{"compound": "GaBP2", "space_group": "R3m", "method": "HSE06@PBE", "computed smallest direct gap [eV]": 2.103}
{"compound": "FeCoO2", "space_group": "No. 156", "system": "under uniaxial strain of +1.5% in the [0001] direction", "method": "vdW-DF-C09", "net moment [μB/atom]": 1.69}
{"compound": "Ti2MoCu3", "space_group": "No. 156", "method": "GGA-PBE", "density of states within about 0.2 eV of the Fermi level [states/eV per atom]": 0.955}
{"compound": "InGaZnO4", "space_group": "R3m", "system": "-1% biaxial strain in the (0001) plane", "method": "GGA-PBEsol", "remark": "doubtful", "hole mass (harmonic mean over directions) [m_e]": 1.030}
{"compound": "GdHgTl", "space_group": "P63/mmc", "method": "GGA-PBEsol", "net moment [μB/atom]": 2.58}
{"compound": "CdZnGa4O8", "space_group": "No. 216", "system": "-3.6% biaxial strain parallel to (110), zero out-of-plane strain", "method": "GGA-PBEsol", "remark": "doubtful", "hole mass (harmonic mean over directions) [m_e]": 1.892}
{"compound": "SiO2", "space_group": "Fddd", "system": "+1% biaxial strain in the (001) plane", "method": "non-SCC DFTB (tight binding)", "energy relative to the unstrained cell [meV/atom]": 1.101, "mean in-plane stress, positive in tension [GPa]": 1.349}
{"compound": "SnSSe", "system": "two-dimensional crystal", "method": "HSE06@PBE", "ionization energy [eV]": 6.61}
{"compound": "In2NAs", "space_group": "P-4m2", "system": "on the lattice of In2NP", "method": "HSEsol", "computed band gap [eV]": 0.00}
{"compound": "FeAsS (iron arsenic sulfide)", "space_group": "No. 14", "system": "shear strain of +6.75% between the [100] and [010] directions", "method": "HSE06", "computed smallest direct gap [eV]": 1.717, "experimental value": "unstrained FeAsS (P21/c): band gap 0.78 eV"}
{"compound": "A15 Nb3Ga", "system": "under uniaxial strain of -3% in the [001] direction", "method": "PET-OMAD-S (machine-learned potential)", "volume [Å³/atom]": 16.6, "experimental value": "unstrained Nb3Ga (Pm-3n): volume 17.21 Å³/atom (diffraction)"}
{"compound": "Cs2LiVS4", "space_group": "No. 70", "method": "LDA", "computed band gap [eV]": 1.46}